Compound	Space group	System	Theory	Remark	Result	measured
Mg2HgZn2Te5	R3m	at 0.5 GPa	r2SCAN+SOC	-	cell volume per atom 31.6 Å^3/atom	-
ordered InP0.2As0.4Sb0.4	C2/m, monoclinic	applied [001]–[010] shear of +4.5%	r2SCAN+SOC	-	average DOS within approximately ±0.2 eV of the Fermi level 0.451 states/eV per atom	-
Nb2MgB6	P6/mmm, hexagonal	-	PET-OMAD-S (machine-learned potential)	-	formation energy per atom -0.61 eV per atom	-
HfPdNi2Ge2	P4mm	+3% biaxial strain in the (001) plane, other dimensions held	vdW-DF2	-	average DOS within approximately ±0.2 eV of the Fermi level 0.992 states/eV per atom	-
ordered In0.4Ga0.2Al0.4N	Cm, monoclinic	-	DFT-PBEsol	-	formation energy per atom -0.66 eV per atom	-
CuPO2	I-42d	-	r2SCAN+D3(BJ)-ATM	-	cell volume per atom 11.4 Å^3/atom	-
IrRh2Te3S6	C2/m	-	PET-OMAD-S (machine-learned potential)	-	cell volume per atom 20.8 Å^3/atom	-
rutile-type WO2	-	-	HISS	-	cell volume per atom 10.8 Å^3/atom	WO2 (P21/c): volume = 11.09 Å³/atom (diffraction)
Cu2ZnI3Cl	Cm	-	DFT-r2SCAN	-	density 4.982 g/cm3; mean nearest-neighbour (NN) spacing 2.461 Å; lattice parameter a 8.502 Å; lattice constant b 8.268 Å; unit-cell edge length c 5.776 Å; interaxial angle β in the conventional cell 92.19 degrees	-
ordered Hf0.25Zr0.75C	Cmmm, orthorhombic	-	DFT-r2SCAN	-	density 8.033 g/cm3; mean nearest-neighbour (NN) spacing 2.341 Å; lattice parameter a 6.638 Å; lattice constant b 9.387 Å; unit-cell edge length c 3.319 Å; avg. NN distance at the Zr site (6 neighbors) 2.351 Å	-
Sc2SiO5	Cmc21	-	DFT-r2SCAN	-	speed of sound (shear waves, polycrystal) 4.664 km s⁻¹; elastic Debye temperature θD 685.2 K	-
Pb4GeSe3Te2	R3m, rhombohedral	-	DFT-PBEsol	-	cell volume per atom 28.8 Å^3/atom	-
WNb2	C2/m, monoclinic	-	PBEsol+DMFT	-	largest long-lived d-shell local moment in the paramagnetic state 0.080 μ_B; largest instantaneous d-shell magnetic moment 1.719 μ_B; quasi-particle mass in units of the bare band mass 1.061	-
Co3LaB2	P6/mmm, hexagonal	-	LDA+U	-	cell volume per atom 10.8 Å^3/atom	-
Al2GaP2As	Imm2, orthorhombic	-	DFT-r2SCAN	-	lattice parameter a 3.917 Å; lattice constant b 3.917 Å; unit-cell edge length c 16.57 Å; density 3.402 g/cm3; mean nearest-neighbour (NN) spacing 2.387 Å	-
Ti4N3	I4/mmm, tetragonal	-	OFR2	doubtful: it includes the strain energy of another functional's geometry	formation energy per atom -1.77 eV per atom	-